* BN (Fmm2), nanosheet, thickness of 2 layers: rev-vdW-DF2 electron affinity 1.83 eV; vs experimental value: BN (cubic, F-43m): electron affinity -0.3 eV
* CdSnCl$_4$, nanosheet: HSE06@PBE electron affinity 3.52 eV
* InGaSSe (R3m), nanosheet, thickness of 3 layers: rSCAN (remark: doubtful) electron affinity 4.62 eV
* Ga$_2$AlAs$_3$(100) slab (Imm2), 10.2 Å thick film: PBE electron affinity 4.22 eV
* HfTiO$_4$(100) slab (Pmn2$_1$), 3.9 Å thick film: HSE06 electron affinity 2.78 eV
* PdSeS(010) slab (P2$_1$/c), 8.5 Å thick film: PBE electron affinity 4.73 eV
* Cs$_2$O, film with its surfaces parallel to the (11$\bar{2}$0) planes, around 8 angstroms thick, outermost cesium swapped out for potassium: PBE electron affinity 1.42 eV
* Si2CGe (Pmc21), (110) surface, 12.0 Å film: PBE+D3 electron affinity 4.05 eV
* Ca2NF (R-3m), (11-20) surface, 5.3 Å film: PBE electron affinity 2.42 eV
* alpha-KHF$_2$(100) slab (I4/mcm), 11.2 Å thick film: PBEsol electron affinity 1.42 eV
* TiSnSe$_4$(110) slab (Imma), 5.2 Å thick film: PBE electron affinity 5.08 eV
* In3PAsSb (Imm2), (100) surface, 8.6 Å film: LDA electron affinity 4.25 eV
* GaAlNAs(11$\bar{2}$0) slab (P3m1), 7.0 Å thick film: LDA electron affinity 4.20 eV
* NaHS(001) slab (P2$_1$/m), 11.6 Å thick film: LDA electron affinity 2.18 eV
* MgHf$_2$O$_5$(001) slab (Cmcm), 10.4 Å thick film: HSE06@PBE electron affinity 1.50 eV
* ZrGeO4 (I41/a), (001) surface, 10.5 Å film: LAK electron affinity 3.21 eV
* α-GeS, nanosheet, thickness of 2 layers: LDA electron affinity 3.75 eV; vs experimental value: GeS (Pnma): electron affinity 4.11 eV (photoemission ionisation energy minus band gap)
* In$_2$GaP$_2$As(010) slab (Imm2), 6.1 Å thick film: PBEsol electron affinity 4.51 eV
* tetragonal ZrO$_2$(100) slab, 7.2 Å thick film: HSE06@PBE electron affinity 1.70 eV; vs experimental value: ZrO2 (phase not stated): electron affinity 2.07 eV
* BaSrO$_2$(110) slab (P4/mmm), 5.4 Å thick film: optB88-vdW electron affinity 1.59 eV
* In$_2$GaSb$_3$(010) slab (Imm2), 6.9 Å thick film: HSE06 electron affinity 4.23 eV
* In2PAs (R3m), (11-20) surface, 4.3 Å film: PBE+D3(BJ) electron affinity 3.39 eV
* CuPt-ordered Ga$_2$AsSb(11$\bar{2}$0) slab (R3m), 10.4 Å thick film: revPBE electron affinity 3.88 eV
* Cs$_2$MgCdBr$_6$(10$\bar{1}$0) slab (P$\bar{3}$m1), 13.1 Å thick film: PBEsol electron affinity 2.45 eV
* Pt$_3$S$_2$Se$_4$, nanosheet: PBEsol electron affinity 4.43 eV
* NaYF$_4$(11$\bar{2}$0) slab (R$\bar{3}$m), 3.9 Å thick film: PBE0@PBE electron affinity 1.10 eV
* PbHgTe$_2$ (R3m), nanosheet, 1 layer thick: PBE+D3(BJ) electron affinity 4.67 eV
* zircon LuVO$_4$(110) slab, 9.9 Å thick film: r2SCAN electron affinity 5.01 eV
* gamma-GaSe, nanosheet, thickness of 2 layers: LDA electron affinity 4.13 eV; vs experimental value: GaSe (phase not stated): electron affinity 3.35 eV
* In3As2Sb (P3m1), (11-20) surface, 6.6 Å film: MS2 electron affinity 4.58 eV
* zinc-blende GaP(110) slab, 3.9 Å thick film: PBE electron affinity 3.70 eV; vs experimental value: electron affinity 3.45 eV (single crystal, (110) face, cleaved surface, approximate preliminary value, photoemission)
* In$_2$AlP$_2$Sb(010) slab (Imm2), 4.3 Å thick film: HSE06 electron affinity 3.25 eV